Calculated properties

r²SCAN run on BaZnOS (barium zinc oxysulfide) (Cmcm) finished: volume = 19.5 Å³ per atom [observed: volume = 19.47 Å³/atom (240 K, diffraction)]
rev-vdW-DF2 run on SnF4 (I4/mmm) finished: volume = 13.5 Å³ per atom [observed: volume = 13.01 Å³/atom (diffraction)]
revPBE run on zircon-type gadolinium orthovanadate finished: lattice constant a = 7.342 Å, lattice constant c = 6.405 Å [observed: a = 7.211, c = 6.35 Å (zircon type, X-ray diffraction)]
RPA run on Ca(OH)₂ (calcium dihydroxide) (P3̄m1), structure relaxed with r2SCAN+rVV10 finished: cohesive energy = 4.24 eV per atom [observed: cohesive energy = 2097.9 kJ/mol, or 4.3487 eV per atom (298 K, enthalpy of atomisation at 298.15 K)]